{"compound": "Mn2O3 (manganic oxide)", "space_group": "Pbca, No. 61", "method": "HSEsol", "energy of formation [eV per atom]": -2.00, "measured": "formation enthalpy = -958 kJ/mol (orthorhombic)"}
{"compound": "BaCuTeF", "space_group": "P4/nmm", "method": "r2SCAN meta-GGA", "lattice constant a [Å]": 4.419, "lattice constant c [Å]": 9.428, "measured": "a = 4.43, c = 9.371 Å (cell quoted from ICSD entry 245624)"}